DFT results

NiPt (space group Amm2), +1% uniaxial strain along [001] / DFT (PBEsol) / near-Fermi-level density of states (DOS, window half-width ≈ 0.2 eV) 1.681 states/eV per atom / spin polarization P close to the Fermi level -64.82 % / largest local magnetic moment (spin contribution) 0.790 Bohr magnetons / ΔE vs. the undeformed cell 0.928 meV per atom / axial stress under uniaxial loading (tensile positive) 2.147 GPa; vs lab value: unstrained Ni0.5Pt0.5 (alloy, Fm-3m): ordered moment = 0.28 μB (for Ni, magnetic diffuse neutron scattering)
Cr4Mn2CAs (space group P-3m1) / DFT (r2SCAN) / near-Fermi-level density of states (DOS, window half-width ≈ 0.2 eV) 0.877 states/eV per atom / VRH shear modulus G 81.00 GPa / Hill Young's modulus EH 214.1 GPa / stiffness matrix element C11 314.0 GPa / stiffness matrix element C12 109.1 GPa / stiffness matrix element C13 143.9 GPa
Mn2Ga2Si (space group P-3m1) / MGGAC / near-Fermi-level density of states (DOS, window half-width ≈ 0.2 eV) 0.459 states/eV per atom / spin polarization P close to the Fermi level -36.77 % / largest local magnetic moment (spin contribution) 2.524 Bohr magnetons
CoIn6 (space group P4/mmm), -1% uniaxial strain along [100] / DFT (PBEsol) / near-Fermi-level density of states (DOS, window half-width ≈ 0.2 eV) 0.635 states/eV per atom / ΔE vs. the undeformed cell 0.650 meV per atom / axial stress under uniaxial loading (tensile positive) -0.813 GPa
In4N2PSb (space group Amm2) / WC / near-Fermi-level density of states (DOS, window half-width ≈ 0.2 eV) 0.178 states/eV per atom
NiTlTe (space group C2/m) / OFR2 / near-Fermi-level density of states (DOS, window half-width ≈ 0.2 eV) 0.329 states/eV per atom
A15 Cr3Rh (space group Pm-3n), -1% biaxial strain in the (001) plane / DFT (LDA) / near-Fermi-level density of states (DOS, window half-width ≈ 0.2 eV) 1.613 states/eV per atom
rutile VO2 (space group P42/mnm) / DFT (PBEsol) / near-Fermi-level density of states (DOS, window half-width ≈ 0.2 eV) 0.507 states/eV per atom / spin polarization P close to the Fermi level 82.56 % / VRH shear modulus G 119.0 GPa / Hill Young's modulus EH 307.9 GPa / stiffness matrix element C11 328.0 GPa / stiffness matrix element C12 242.7 GPa